Calculated properties

| compound | space group | system | experiment | method | result |
|---|---|---|---|---|---|
| U3O8 | Cmmm | +0.75% biaxial strain in the (010) plane | unstrained U3O8 (pitchblende): density 8300 kg/m³ (298 K) | DFT (PBEsol) | length of lattice vector a 6.986 Å; lattice parameter b 11.43 Å; c-axis lattice parameter 4.156 Å; theoretical density 8.425 g/cm3; mean distance to the closest neighbouring atom 2.095 Å; distance from uranium to the closest atom in its first coordination shell 2.078 Å |
| Ho5Eu3Rh2Cd2 | F-43m, cubic | - | - | PBE+U | length of lattice vector a 13.94 Å |
| NbCo3 | I4/mmm | at 1.5 GPa | - | DFT (PBEsol) | length of lattice vector a 3.588 Å; c-axis lattice parameter 7.225 Å; theoretical density 9.631 g/cm3; mean distance to the closest neighbouring atom 2.537 Å; distance from niobium to the closest atom in its first coordination shell 2.537 Å; longest center-to-vertex distance in the Nb coordination polyhedron 2.546 Å |
| Ge3Sn4C3 | R3m, rhombohedral | at 5 GPa | - | DFT (r2SCAN) | length of lattice vector a 3.262 Å; c-axis lattice parameter 58.99 Å; theoretical density 6.680 g/cm3; mean distance to the closest neighbouring atom 2.169 Å; distance from tin to the closest atom in its first coordination shell 2.154 Å; longest center-to-vertex distance in the Sn coordination polyhedron 3.262 Å |
| inverse spinel Mg2TiO4 | Imma | -1.5% biaxial strain in the (001) plane | unstrained Mg2TiO4 (Fd-3m): density 3.53 g/cm³ (298 K) | DFT (PBEsol) | length of lattice vector a 5.840 Å; lattice parameter b 5.871 Å; c-axis lattice parameter 8.616 Å; theoretical density 3.608 g/cm3; mean distance to the closest neighbouring atom 1.963 Å; distance from titanium to the closest atom in its first coordination shell 1.928 Å |
| SnTe2 | P63mc | +1.5% uniaxial strain along [0001] | - | r2SCAN+D3(BJ) | length of lattice vector a 4.141 Å; c-axis lattice parameter 12.93 Å; theoretical density 6.469 g/cm3; mean distance to the closest neighbouring atom 2.961 Å; distance from tin to the closest atom in its first coordination shell 2.958 Å; longest center-to-vertex distance in the Sn coordination polyhedron 2.968 Å |
| Ta5Mn4Ni | P4/mmm | - | - | DFT (r2SCAN) | length of lattice vector a 3.052 Å; c-axis lattice parameter 15.24 Å; theoretical density 13.84 g/cm3; mean distance to the closest neighbouring atom 2.635 Å; distance from tantalum to the closest atom in its first coordination shell 2.623 Å; longest center-to-vertex distance in the Ta coordination polyhedron 2.657 Å |
| Ta2TiNb12 | I4/m, tetragonal | uniaxially strained by -2.25% along [001] | - | DFT (r2SCAN) | length of lattice vector a 7.433 Å; c-axis lattice parameter 9.685 Å; theoretical density 9.461 g/cm3; mean distance to the closest neighbouring atom 2.823 Å; distance from tantalum to the closest atom in its first coordination shell 2.862 Å; longest center-to-vertex distance in the Ta coordination polyhedron 2.881 Å |
| Zr4CrCN4 | Imm2, orthorhombic | - | - | DFT (PBEsol) | length of lattice vector a 3.184 Å; lattice parameter b 4.538 Å; c-axis lattice parameter 15.79 Å; theoretical density 7.060 g/cm3; mean distance to the closest neighbouring atom 2.204 Å |
| Y5Rh2O12 | C2/m, monoclinic | at 16 GPa | - | DFT (r2SCAN) | length of lattice vector a 11.99 Å; lattice parameter b 5.712 Å; c-axis lattice parameter 6.998 Å; theoretical density 6.113 g/cm3; mean distance to the closest neighbouring atom 2.068 Å; distance from yttrium to the closest atom in its first coordination shell 2.204 Å |
| GdNbO4 | C2/c, monoclinic | under biaxial strain of +3% in the (001) plane | GdNbO4 (C2/c): b = 11.09 Å (diffraction, on the paper's own axes) | DFT (PBEsol) | length of lattice vector a 7.265 Å; lattice parameter b 11.36 Å; c-axis lattice parameter 5.135 Å; theoretical density 6.788 g/cm3; mean distance to the closest neighbouring atom 1.952 Å; distance from oxygen to the closest atom in its first coordination shell 1.860 Å |
| C7H8O2Te | P-1, triclinic | uniaxially strained by -0.75% along [010] | - | HSE06+D3 | length of lattice vector a 7.907 Å; lattice parameter b 7.962 Å; c-axis lattice parameter 8.095 Å; theoretical density 2.111 g/cm3; mean distance to the closest neighbouring atom 1.201 Å; distance from oxygen to the closest atom in its first coordination shell 1.236 Å |